Calculated properties

r2SCAN meta-GGA run on sodium hexafluorogallate (No. 148), neutral Na vacancy (site 1 of 2), 30-atom supercell finished: mean radial displacement of the defect's first coordination shell (positive outward) = 0.131 Å, largest displacement of a host atom = 1.263 Å
HSE06 hybrid DFT run on SrLa2SnO6 (No. 14) finished: calculated largest energy gap near the Fermi level = 3.439 eV, calculated energy separation between the highest filled and lowest empty states = 3.439 eV
mBEEF run on FePtPdCu (No. 119), neutral Pd on the Pt site, 32-atom supercell finished: mean density of states in a window of roughly ±0.4 eV centred on E_F = 0.430 states/eV per atom, spin polarization near the Fermi level = -39.47 %, net μ_spin per cell = 31.85 μB, maximum atom-resolved spin moment = 3.419 μB
HSE06 hybrid DFT run on Co2ZrSi2 (No. 139), Au at the Co position, 1 of 10 replaced (remark: doubtful: it includes the strain energy of another functional's geometry) finished: substitutional energy = 1.5 eV
PET-OMat-S+D3(BJ) (machine-learned potential) run on DyVO4 (I41/amd) finished: atomic volume = 13 A^3/atom; vs measured: volume 13.34 Å³/atom (diffraction)
PET-OMat-S (machine-learned potential) run on Ba3As (No. 166) finished: wavenumber of the lowest-lying optical phonon at the Brillouin zone centre (negative if imaginary) = 21.83 cm^-1
r2SCAN meta-GGA run on MgZnTe2 (I-42d), (110) surface, 15.5 Å film finished: electron affinity χ = 3.2 eV
DFT (PBEsol) run on Ta2Nb6Co (No. 71) finished: mean density of states in a window of roughly ±0.4 eV centred on E_F = 0.989 states/eV per atom, ΔH_mix relative to Ta8Co (I4/mmm) and Nb8Co (I4/mmm) = 8.797 meV/atom
r2SCAN+rVV10 run on Pt5Se9Te (P1), neutral Pt vacancy (site 2 of 5), 30-atom cell finished: mean radial displacement of the defect's first coordination shell (positive outward) = 0.066 Å, largest displacement of a host atom = 0.167 Å
r2SCAN meta-GGA run on GeSiCSn (No. 26) finished: unit-cell parameter a = 3.743 Å, length of lattice vector b = 6.481 Å, unit cell dimension c = 5.981 Å
DFT (PBEsol) run on AlB2-type zirconium diboride (No. 191), Al at the Zr position, 1 of 8 replaced finished: mean density of states in a window of roughly ±0.4 eV centred on E_F = 0.103 states/eV per atom
mBEEF run on V3Ru (No. 63), Ta at the vanadium position (site 1 of 2), 16.7% Ta substitution finished: mean density of states in a window of roughly ±0.4 eV centred on E_F = 0.654 states/eV per atom
DFT (PBEsol) run on Pt9Zn2Sn (P4/mmm), Ag substituting for Pt (site 2 of 4), 1 in 18 finished: mean density of states in a window of roughly ±0.4 eV centred on E_F = 0.671 states/eV per atom
MACE-MPA-0 (machine-learned potential) run on WRu6Al5 (No. 65) finished: atomic volume = 14 A^3/atom
N12 run on NbCu2 (No. 191) finished: mean density of states in a window of roughly ±0.2 eV centred on E_F = 0.315 states/eV per atom, average band velocity magnitude at E_F = 5.262 10⁵ m/s
DFT (PBEsol) run on Mg3Pd3In (No. 166), Au at the Pd position, 1 of 12 replaced finished: mean density of states in a window of roughly ±0.4 eV centred on E_F = 0.365 states/eV per atom
r2SCAN+D3(BJ) run on Hf3Ti4CN6 (R3m), Sn substituting for Ti (site 3 of 4), 8.33% Sn finished: mean density of states in a window of roughly ±0.4 eV centred on E_F = 0.345 states/eV per atom
DFT (PBEsol) run on BaSbO2Cl (No. 63), (100) slab, 11.6 Å thick film finished: VBM depth below vacuum = 4.9 eV
rVV10 run on Se (P212121), neutral Se vacancy (site 1 of 4), 32-atom cell, from the pure elements finished: energy of formation = 0.2 eV
DFT (PBEsol) run on WPt12 (No. 204) finished: wavenumber of the lowest-lying optical phonon at the Brillouin zone centre (negative if imaginary) = 61.24 cm^-1
DFT (PBEsol) run on Mg5Pd6Sn (No. 10), (001) slab, 6.6 Å thick film finished: mean density of states in a window of roughly ±0.2 eV centred on E_F = 0.460 states/eV per atom
HSE06 hybrid DFT run on Cs2NaGaF6 (R-3m), Sr substituting for Cs (19-fold site), 1 in 8 finished: unit-cell parameter a = 6.314 Å, unit cell dimension c = 30.71 Å, mean dopant–neighbour distance over the 19 closest atoms = 3.455 Å, relative change in volume per atom = 1.121 %
r2SCAN meta-GGA run on Fr2AgGaF6 (No. 225), neutral F vacancy, 30-atom supercell finished: mean radial displacement of the defect's first coordination shell (positive outward) = 0.096 Å, largest displacement of a host atom = 0.642 Å
HSE06 hybrid DFT run on MoRh3Al2 (No. 123), (110) slab, 6.1 Å thick film finished: work function = 4.7 eV
DFT (PBEsol) run on Co2PdNi (I-4m2), (100) surface, 7.3 Å film finished: work function = 4.9 eV
BLYP run on CaSc2Zn9 (No. 12), (100) slab, 8.5 Å thick film (remark: doubtful: it includes the strain energy of another functional's geometry) finished: surface energy σ = 1.0 J/m^2
DFT (PBEsol) run on TaMn2B4 (No. 71) finished: mean density of states in a window of roughly ±0.2 eV centred on E_F = 0.354 states/eV per atom, spin polarization near the Fermi level = -16.66 %, maximum atom-resolved spin moment = 1.825 μB
HSE06 hybrid DFT run on In6N5As (No. 8), neutral As on the N site (site 2 of 3), supercell size: 36 atoms, reference: pure elements (remark: doubtful: it includes the strain energy of another functional's geometry) finished: energy of formation = 0.6 eV
BLYP run on HgGaTeI, freestanding sheet (remark: doubtful) finished: electron affinity χ = 4.3 eV
DFT (PBEsol) run on HfFe2Al (No. 123) finished: mean density of states in a window of roughly ±0.4 eV centred on E_F = 1.038 states/eV per atom, spin polarization near the Fermi level = -44.36 %, polycrystalline shear modulus in the Voigt-Reuss-Hill approximation = 94.34 GPa, aggregate Young's modulus Y (VRH) = 241.6 GPa, second-order elastic constant C11 = 309.3 GPa, second-order elastic constant C12 = 120.1 GPa
HSEsol+SOC run on Ti2MoAl (No. 123) finished: calculated E_gap = 0.0 eV
r2SCAN meta-GGA run on NbCuSn (Pnma), (001) surface, 11.8 Å film finished: work function = 4.2 eV